DFT results

| crystal | symmetry | case | functional | result | measured |
|---|---|---|---|---|---|
| ZnB2Se4 | I-4 | - | r2SCAN | ε_∞ (r2SCAN) 7.22 | - |
| Na4Li8Sn3Sb | R3m | - | r2SCAN, from the optical spectrum | intraband plasma energy ħω_p 2.31 eV | - |
| SrCa3Sb4S8F4 | P1 | - | r2SCAN+rVV10 | average volume per atom 21 Å^3/atom | - |
| HgBe3I8 | Cc | - | r2SCAN | heat of formation -0.6 eV/atom | - |
| Al3BO6 | Pnma | temperature: 300, grain: 20 | Boltzmann equation in r2SCAN | mean κ_lat at room temperature obtained by solving the phonon Boltzmann equation with r2SCAN force constants 15.03 W/(m·K); worst-direction phonon thermal conductivity k_ph at room temperature (Boltzmann transport, r2SCAN) 12.79 W/(m·K); ratio of κ_L in the most conductive direction to that in the least conductive at room temperature (Boltzmann transport, r²SCAN) 1.41; mean phonon Γ/ω at room temperature (r2SCAN BTE) 0.90 %; Wigner coherence term as a fraction of the total lattice thermal conductivity at room temperature (r2SCAN, Boltzmann transport) 5.87 %; isotropically averaged lattice contribution to the thermal conductivity for a crystallite size of 20 nm at room temperature (DFT, r2SCAN) 6.1 W/(m·K) | - |
| Y2Bi2O7 | P2_1 | - | HSE06 | calculated E_g^dir 2.39 eV | - |
| SiS2 | I4_1/a | - | HSE06 | average volume per atom 30 Å^3/atom | SiS2 (I-42d): volume 21.34 Å³/atom (diffraction) |
| LiBO2 | Pnma | - | r2SCAN+rVV10 | average volume per atom 9 Å^3/atom | LiBO2 (P21/c): volume 9.26 Å³/atom (diffraction) |
| TiBeB | P6_3/mmc | - | r2SCAN | bulk modulus 186 GPa | - |
| TaVMnCo2NiSb3 | Cm | - | r2SCAN | average volume per atom 17 Å^3/atom | - |
| Be3CoSe4 | P-43m | temperature: 300 | r2SCAN | relative weight of four-phonon processes in the scattering of heat-conducting phonons at room temperature (r2SCAN Boltzmann transport) 6.2 %; mean free path above which phonons carry half of the heat at room temperature (Boltzmann transport, r²SCAN) 148.9 nm | - |
| Ni2MnS3 | P63/mmc | - | r2SCAN | average volume per atom 15 Å^3/atom | - |
| Sr3PdO4 | Pnma | - | r2SCAN+rVV10 | net magnetization 0.0 μ_B/atom | - |
| Ba2Gd2Cu2Ti2O11 | Pmc2_1 | - | r2SCAN+U | density 6.84 g/cm3; decomposition energy ΔE_d (compound minus competing phases) -1 meV atom⁻¹ | - |
| CaMgMn2O4 | Pmmn | - | r2SCAN | largest atomic magnetic moment 3.97 Bohr magnetons; saturation magnetization 0.00 T; energy advantage of parallel spin alignment over the best alternative arrangement -84.6 meV per magnetic atom | - |
| Ta3Ge | Pnma | - | Meep, on r2SCAN | dense-line contrast of the mask 94.5 %; mask-induced best-focus difference between two pitches 6.4 nm | - |
| LaBiO3 | R-3 | (0001) surface | r2SCAN | IP 4.0 eV | - |
| (100) Rh4Be3Al surface | Im-3m | - | r2SCAN | E_surf 2.4 J/m2 | - |
| MgSc2O4 | Fd-3m | - | r2SCAN | density 3.54 g/cm3; decomposition energy ΔE_d (compound minus competing phases) 45 meV atom⁻¹; cohesive energy per atom 6.58 eV/atom | - |
| NaMn2Te3 | C2/m | - | r2SCAN | net magnetization 0.0 μ_B/atom | - |
| (130) La4ThPo5 surface | I4/m | - | r2SCAN | E_surf 0.4 J/m2 | - |
| NaAgBeAl2O5 | R3m | temperature: 300 | Boltzmann equation in PET-MAD, on a structure that the potential relaxed and DFT didn't | proportion of lattice thermal conductivity due to interband phonon tunnelling at room temperature (Boltzmann transport, machine-learned interatomic potential) 0.89 %; Γ_4ph/Γ_total of heat-carrying modes (300 K, BTE, ML potential) 5.2 %; phonon MFP at 50% of cumulative κ_L at room temperature from the Boltzmann transport equation with an MLIP 23.5 nm; lattice contribution to the a-axis thermal conductivity at room temperature (MLFF + BTE) 40.99 W/(m·K); b-axis lattice thermal conductivity at room temperature (machine-learned interatomic potential, phonon BTE) 40.99 W/(m·K); phonon thermal conductivity along the c axis at room temperature from the BTE with an ML potential 8.76 W/(m·K) | - |
| BaMo2O7 | Pa-3 | - | r2SCAN | shear modulus G 6 GPa; modulus of elasticity 16 GPa | - |
| CuCo2O4 | I4_1/amd | - | r2SCAN+U | heat of formation -1.1 eV/atom | - |